With HISS, we obtain for Ga2Al2N3P in P3m1 (+2.4% uniaxial strain along [1-100]) a computed band gap of 0.00 eV.
With r²SCAN, we obtain for caesium lead bromide (CsPbBr₃) in Cmcm (+2.4% equibiaxial strain in (010)) a strain energy of 2.958 meV/atom and a mean in-plane normal stress in the tension-positive convention of 0.524 GPa.
Calculations on L10 MnNi in P4/mmm with PBEsol+SOC yield a net spin moment of 0.00 Bohr magnetons per atom.
With HSE06, we obtain for Sc₂PbTiO₆ in R3 (+2.4% equibiaxial strain in (0001)) a computed band gap of 3.65 eV.
With PET-OMAD-S (machine-learned potential), we obtain for CaNi₂P₂ in I4/mmm a VRH shear modulus G of 74.95 GPa, a VRH Young's modulus of 187.1 GPa, an elastic stiffness constant C11 of 236.9 GPa, an elastic stiffness constant C12 of 57.54 GPa, an elastic stiffness constant C13 of 76.71 GPa and an elastic stiffness constant C33 of 217.5 GPa.
With GGA-PBEsol, we obtain for SrLaCu2P2 in P-3m1 (on the lattice of SrLaPt2P2) a phonon-limited in-plane resistivity ρ_ab at 300 K of 38.78 uOhm cm, a ρ_c (phonon-limited, 300 K) of 389.6 uOhm cm, a λ of 0.287 and a 300 K electron mean free path of 5.750 nm.
Calculations on SrHfNb₂O₈ in C2/m with HSE12s+SOC yield a volume of 16.8 Å³ per atom.
With GGA-PBEsol, we obtain for ε-tetramanganese nitride (+0.5% [001] uniaxial strain) (remark: doubtful) a volume of 10.0 Å³ per atom. In experiments on unstrained Mn4N (Pm-3m), the volume is 11.57 Å³/atom (diffraction).
Calculations on Ti₄CN₃ in R3̄m with GGA-PBEsol yield an a-axis length of 2.988 Å, a cell length c of 29.30 Å, a theoretical density of 5.398 g/cm^3 and a nearest-neighbor distance averaged over all atoms of 2.107 Å.
Calculations on La₂YCuO₆ in P2/m with r²SCAN yield an orientationally averaged effective hole mass (harmonic average) of 2.309 mₑ and a highest Γ-point phonon frequency of the simulation cell of 639.8 cm-1.
With SG4, we obtain for YScAg₄ in C2/m a volume of 19.3 Å³ per atom.
With evGW0@r²SCAN, we obtain for Y2Ge2O7 in C2/m (-1% biaxial strain in the (001) plane) a computed band gap of 6.87 eV.
With PET-OMat-S (machine-learned potential), we obtain for Sc₂TiMnAu₈ in I4/mmm a VRH shear modulus G of 45.55 GPa, a VRH Young's modulus of 122.0 GPa, an elastic stiffness constant C11 of 217.9 GPa, an elastic stiffness constant C12 of 51.58 GPa, an elastic stiffness constant C13 of 94.40 GPa and an elastic stiffness constant C33 of 229.9 GPa.
Calculations on Mg₂Pb₃S₄Se in R3m with HSE06 yield a volume of 30.2 Å³ per atom.
With OFR2, we obtain for ScHf₃Ti₂ in Amm2 a volume of 20.4 Å³ per atom.
Calculations on BiInO₂S in P4mm with HSE06 (remark: doubtful: it includes the strain energy of another functional's geometry) yield an E_form of -1.12 eV per atom.
Calculations on Sr₂AsCl in R3̄m with GGA-PBEsol (remark: doubtful) yield a static dielectric constant κ of 14.7.
With HSE06, we obtain for BaBO₃ in P1 (at 3 GPa) a volume of 14.6 Å³ per atom.
Calculations on TiMnCoSn in F4̄3m (+3% equibiaxial strain in (001)) with GGA-PBEsol yield a minimum optical phonon frequency ω_min at the Γ point (imaginary modes negative) of 193.0 cm-1.
Calculations on copper (Cu) (+2% [110] uniaxial strain) with EAM (force field) yield a volume of 11.9 Å³ per atom. Experiment gives unstrained Cu (Fm-3m) a volume of 11.81 Å³/atom (diffraction).
Calculations on Pb₃GeSe₄ in R3̄m with LC-ωPBE yield a computed min. direct gap of 4.870 eV.
With r²SCAN, we obtain for CaGeIn4O8 in R3m (remark: doubtful) an orientationally averaged effective hole mass (harmonic average) of 2.380 mₑ.
With r²SCAN, we obtain for Pt₄AuCuSn₂ in Amm2 (constrained to the Ni₄AuCuSn₂ lattice) a DOS within ~0.2 eV of E_F of 0.369 states/eV per atom.
Calculations on WRu₂Ni in I4/mmm with r²SCAN (remark: without LO-TO splitting) yield a top zone-centre optical mode of 216 cm-1.
Calculations on ordered ZnSe₀.₄Te₀.₆ in R3m with LDA yield an E_form of -0.35 eV per atom.
With GGA-PBEsol, we obtain for LaPdSi in I4₁md a DOS within ~0.2 eV of E_F of 0.620 states/eV per atom, a VRH shear modulus G of 32.12 GPa, a VRH Young's modulus of 87.29 GPa, an elastic stiffness constant C11 of 145.4 GPa, an elastic stiffness constant C12 of 70.99 GPa and an elastic stiffness constant C13 of 83.40 GPa.
Calculations on gamma′-trinickel aluminide with vdW-DF2 yield a minimum optical phonon frequency ω_min at the Γ point (imaginary modes negative) of 169.7 cm-1.
Calculations on MgIn₂SnO₆ in R3 with HSE06+BSE yield a real part of the complex refractive index at 589 nm with excitonic effects of 2.098.
With HSEsol+SOC, we obtain for BaLaPd₂P₂ in P3̄m1 (at 1.5 GPa) a volume of 21.6 Å³ per atom.
With GGA-PBEsol, we obtain for ZnTiN2 in I-42d an electron effective mass m* of 0.70 mₑ.
With HSE06, we obtain for Y₂BiO₂ in I4/mmm (+4.5% [100] uniaxial strain) (remark: without LO-TO splitting) a top zone-centre optical mode of 530 cm-1.
Calculations on W₂SO₅ in P4mm with r²SCAN (remark: doubtful: the cell and its end members may not have kept one structure) yield an excess enthalpy over a mechanical mixture of P4/nmm WO₃ and P4/nmm WS₃ of 19.37 meV/atom.